Simulation summary

Task: estimate the PET-OMat-S (machine-learned potential) result for Ti<sub>3</sub>C<sub>2</sub>Si [P6<sub>3</sub>/mmc, hexagonal].
Answer: volume 12 Å³/atom
Experiment gives it a volume of 12.06 Å³/atom (diffraction).

Task: estimate the LDA result for pyrite-type ruthenium disulphide.
Answer: volume 14 Å³/atom
When RuS2 (Pa-3) is measured, the volume is 14.72 Å³/atom (diffraction).

Task: estimate the r²SCAN result for gallium [R-3m, rhombohedral].
Answer: volume 22 Å³/atom
In experiments on Ga (Cmcm), the volume is 18.68 Å³/atom (257 K, diffraction).

Task: estimate the GGA-PBEsol result for Ni<sub>6</sub>Si<sub>2</sub>Ge [P-6, hexagonal] (at 10 GPa).
Answer: volume 10 Å³/atom

Q: What does MEAM (force field) give for CoCu [P-6m2] (-0.8% biaxial strain in the (11-20) plane)?
A: The volume is 12 Å³/atom.

Task: estimate the r²SCAN result for the palladium nickel germanide PdNiGe<sub>2</sub> [Pmn2<sub>1</sub>, orthorhombic] (-1% uniaxial strain along [001]).
Answer: volume 15 Å³/atom

Task: estimate the MACE-MPA-0 (machine-learned potential) result for ScSi<sub>2</sub>TaO<sub>8</sub> [I-4, tetragonal].
Answer: volume 10 Å³/atom

Q: What does GGA-PBEsol give for the titanium tantalum vanadium selenide Ti<sub>2</sub>TaVSe<sub>8</sub> [Cmm2, orthorhombic]?
A: The volume is 22 Å³/atom.